First-principles data

compound & symmetry & system & theory & remark & result & observed \\
\hline
Zr5Pt3 & #115 & - & PET-MAD-S 1.6 (machine-learned potential) & - & incompressibility 130 GPa & - \\
Cd7S5Se2 & #12 & - & r²SCAN & - & density 6.224 g/cm3; average nearest-neighbour interatomic distance 2.709 Å; length of lattice vector a 17.01 Å; b 3.907 Å; lattice parameter c 9.570 Å; lattice angle β of the conventional cell 112.0 deg & - \\
Y3Ga5O12 & Ia-3d & - & GGA-PBEsol & - & lowest zone-center optical phonon frequency (negative if imaginary) 101.9 cm-1 & - \\
V2NiAs & #11 & - & r²SCAN & - & electronic density of states near the Fermi level (within about 0.2 eV) 0.790 states/eV per atom & - \\
ScPd6Sn2 & #189 & - & r²SCAN & - & length of lattice vector a 7.484 Å; lattice parameter c 3.114 Å; density 10.12 g/cm3; average nearest-neighbour interatomic distance 2.680 Å & - \\
Pb2MgZnSe4 & #6 & - & LDA & - & hole effective mass m_h* harmonically averaged over directions 0.638 m_0 & - \\
CaMg3Ge8O20 & #6 & - & r²SCAN & - & lowest photon energy hν with α ≥ 10 μm⁻¹ 5.111 eV; R(589 nm) 9.713 %; index of refraction at 589 nm 1.905; imaginary part of the refractive index at 589 nm 0.000; index of refraction at 193 nm 2.101; imaginary part of the refractive index at 193 nm 0.394 & - \\
BaSr2Cd3O6 & C2 & - & MACE-MPA-0 (machine-learned potential) & - & VRH shear modulus G 18.85 GPa; isotropic Young's modulus in the Voigt–Reuss–Hill (VRH) scheme 51.49 GPa; polycrystalline Poisson's ratio ν (Hill average) 0.366; longitudinal wave velocity of the polycrystalline aggregate 4.067 km s⁻¹; transverse wave speed c_T in a polycrystalline solid 1.869 km s⁻¹; θ_D^el 234.4 K & - \\
PbCd4S3Se2 & #107 & - & LAK & doubtful: it includes the strain energy of another functional's geometry & formation energy from the elements -0.69 eV/atom & - \\
FeOCl (ferric oxychloride) & - & nanosheet & HSEsol & not the ground state; doubtful: this k-mesh is coarse for a metal & electron affinity χ 5.88 eV & - \\
CrTi5ZrN7 & R3m & - & r2SCAN-L & - & electronic density of states near the Fermi level (within about 0.4 eV) 0.384 states/eV per atom; electron spin polarization in an energy window around E_F -6.14 %; maximum local spin moment 2.340 Bohr magnetons & - \\
LaAu2GeSb & P4/nmm & on the lattice of LaPd2GeSb & vdW-DF3-opt1 & - & electronic density of states near the Fermi level (within about 0.2 eV) 0.282 states/eV per atom & - \\
Sc2TiGe & #63 & - & GGA-PBEsol & doubtful: it relaxed to a cell whose proportions differ from the given one's by over 8%; without LO-TO splitting & top zone-centre optical mode 283 cm-1 & - \\
Cs2NaBi & #194 & - & PET-MAD-S 1.6 (machine-learned potential) & - & incompressibility 10 GPa & - \\
BaClI & #12 & - & LDA & - & calculated band gap 4.19 eV & - \\
CoAl2SO8 & #65 & +1.6% biaxial strain parallel to (001) & r²SCAN & - & net magnetic moment μ 0.08 Bohr magnetons per atom & - \\
Ba2MgF6 & #139 & +2.25% shear, axes [001] and [100] & HSE & - & calculated minimum direct band gap 9.121 eV; total energy per atom referenced to zero strain 0.829 meV atom⁻¹; shearing stress (τ) 0.770 GPa & - \\
Ti3Fe4Ga & #123 & - & SCAN & - & electronic density of states near the Fermi level (within about 0.2 eV) 0.375 states/eV per atom & - \\
ZrIr2SiGe & #107 & [001] axis strained uniaxially by -4.5% & PET-MAD-S 1.6 (machine-learned potential) & - & mean atomic volume 15.8 Å^3/atom & - \\
K3Na2Br5 & I4/mmm & - & MACE-MPA-0 (machine-learned potential) & - & C44 6.59 GPa; polycrystalline Poisson's ratio ν (Hill average) 0.277; longitudinal wave velocity of the polycrystalline aggregate 3.143 km s⁻¹; transverse wave speed c_T in a polycrystalline solid 1.745 km s⁻¹; θ_D^el 178.4 K & - \\
Ca3SnSe4 & #123 & - & GGA-PBEsol & - & C33 121.7 GPa; C44 20.72 GPa; polycrystalline Poisson's ratio ν (Hill average) 0.250; longitudinal wave velocity of the polycrystalline aggregate 4.622 km s⁻¹; transverse wave speed c_T in a polycrystalline solid 2.668 km s⁻¹; θ_D^el 298.6 K & - \\
CaFe3O4 & Pm-3m & spins parallel & HSE & doubtful & calculated band gap 1.48 eV & - \\
HfZr2GeO8 & #65 & - & DD-PBE0 & - & calculated band gap 4.27 eV & - \\
Au6In5 & #12 & - & HSE & - & electronic density of states near the Fermi level (within about 0.4 eV) 0.285 states/eV per atom & - \\
Se (elemental selenium) & #15 & -0.5% biaxial strain parallel to (001) & rev-vdW-DF2 & - & mean atomic volume 28.3 Å^3/atom & unstrained Se (P21/c): volume = 30.28 Å³/atom (diffraction) \\
LaCoPb6 & #123 & - & HSE & - & electronic density of states near the Fermi level (within about 0.2 eV) 0.566 states/eV per atom; C11 43.61 GPa; C12 61.42 GPa; C13 40.80 GPa; C33 85.16 GPa; C44 0.24 GPa & - \\
BaIrPtS6 & #149 & - & LDA & - & electronic density of states near the Fermi level (within about 0.2 eV) 0.927 states/eV per atom & - \\
HfTaW2C4 & #12 & - & PET-OMat-S (machine-learned potential) & without LO-TO splitting & top zone-centre optical mode 688 cm-1 & - \\
Pb4MnSe2Te3 & I4mm & +2.4% biaxial strain in the (001) plane, other dimensions held & MACE-MPA-0 (machine-learned potential) & not the ground state & total energy per atom referenced to zero strain 10.73 meV atom⁻¹; mean biaxial stress (tension positive) 2.134 GPa & - \\
Rb2SeCl4Br2 & I4/mmm & - & optPBE-vdW & - & calculated minimum direct band gap 2.569 eV & - \\
XeF2 (xenon(II) fluoride) & #139 & pressure: 2 GPa & r²SCAN & - & calculated minimum direct band gap 3.268 eV & - \\
NbSn3Se7Te & #156 & - & PBEsol+DMFT & - & calculated band gap 0.00 eV & - \\